DFT results

HgCu2GeS2Se2 (Fmm2, orthorhombic)
functional: r2SCAN meta-GGA
volume: 21.5 Å³/atom

PtPdSi4 (P4/mmm)
functional: HSE06 hybrid DFT
volume: 15.8 Å³/atom

AgAu2CuCs4 (Pmm2, orthorhombic)
functional: AM05
volume: 38.9 Å³/atom

Ag5Zr (P-62m, hexagonal)
functional: SOGGA11
volume: 19.0 Å³/atom

ordered Sn0.25Ge0.75 (P-4m2, tetragonal)
functional: r2SCAN meta-GGA
volume: 25.8 Å³/atom

CsCl-type PdLi (Pm-3m, cubic)
functional: TPSS
volume: 13.0 Å³/atom
experiment: volume 13.19 Å³/atom (diffraction)

PdPt4W (Pmmm, orthorhombic)
functional: HSE06 hybrid DFT
volume: 15.1 Å³/atom

NiGe (P213, cubic)
functional: HSE12s
volume: 12.6 Å³/atom
experiment: NiGe (Pnma): volume 13.40 Å³/atom (diffraction)

Ga2Ru3Mn (P-3m1, trigonal)
functional: SevenNet-0 (machine-learned potential)
volume: 13.7 Å³/atom

ScIrZn2 (I4/mmm)
functional: r2SCAN+SOC
volume: 15.1 Å³/atom

ZnSe
functional: DFT-LDA
volume: 21.5 Å³/atom
experiment: volume 22.76 Å³/atom (diffraction)

BeMgCd2Te4 (P-42m)
functional: AM05
volume: 30.9 Å³/atom

InPd (Pm-3m)
functional: mBEEF
volume: 17.2 Å³/atom

TaLa2NaO6 (P21/c, monoclinic), (010) biaxial strain, ε = -1.6%
functional: DFT (PBEsol)
volume: 13.5 Å³/atom

B2PAs (P-4m2, tetragonal), under 4 GPa pressure
functional: r2SCAN+D3(BJ)
volume: 12.2 Å³/atom

SrPtP2 (P2/m)
functional: r2SCAN meta-GGA
volume: 21.7 Å³/atom

Ag2ZnPbS4 (I-4)
functional: GAM
volume: 25.7 Å³/atom

ZnCu2SiS2Se2 (Fmm2, orthorhombic)
functional: PET-MAD-S 1.6 (machine-learned potential)
volume: 19.5 Å³/atom

L10 CuAu, -2% strain applied along the [100] axis
functional: r2SCAN+SOC
volume: 14.4 Å³/atom
experiment: unstrained CuAu (P4/mmm): volume 14.39 Å³/atom (diffraction)

GaRbCs2F6 (R-3, rhombohedral)
functional: vdW-DF
volume: 20.4 Å³/atom

fluorite-type In2Au
functional: HSE06 hybrid DFT
volume: 23.8 Å³/atom
experiment: volume 22.91 Å³/atom (diffraction)

ordered Mg0.2Hg0.8Te (R3m, rhombohedral)
functional: PET-MAD-S 1.6 (machine-learned potential)
volume: 35.2 Å³/atom

wurtzite-derived Mg2PN3
functional: DFT-LDA
volume: 10.7 Å³/atom
experiment: volume 10.87 Å³/atom (diffraction)

Zn3La2Sc (P4/mmm, tetragonal)
functional: HSE06 hybrid DFT
volume: 24.0 Å³/atom

Al2CO (R-3m, rhombohedral), (10-10) biaxial strain, ε = +2.25%
functional: DFT (PBEsol)
volume: 10.3 Å³/atom

Na2LiInBr2Cl4 (P1)
functional: vdW-DF-C09
volume: 24.9 Å³/atom

NiCo7Ti4 (P2/m, monoclinic), under 5 GPa pressure
functional: r2SCAN meta-GGA
volume: 11.7 Å³/atom

AlCs2F5 (P4/mmm, tetragonal)
functional: DFT (PBEsol)
volume: 20.4 Å³/atom
experiment: AlCs2F5 (Pmn21): volume 19.29 Å³/atom (295 K, diffraction)

MgBaPH (P63mc, hexagonal), (0001) biaxial strain, ε = -3%
functional: PBEsol+D3(BJ)+SOC
volume: 20.7 Å³/atom

NbAlSr2O6 (Fm-3m, cubic), +3% strain applied along the [111] axis
functional: PET-MAD-S 1.6+D3(BJ) (machine-learned potential)
volume: 11.9 Å³/atom

PbBrI (P21/m, monoclinic), (100) biaxial strain, ε = -1%
functional: rVV10
volume: 39.5 Å³/atom

HfZr2S3Te3 (Cm)
functional: rVV10
volume: 27.4 Å³/atom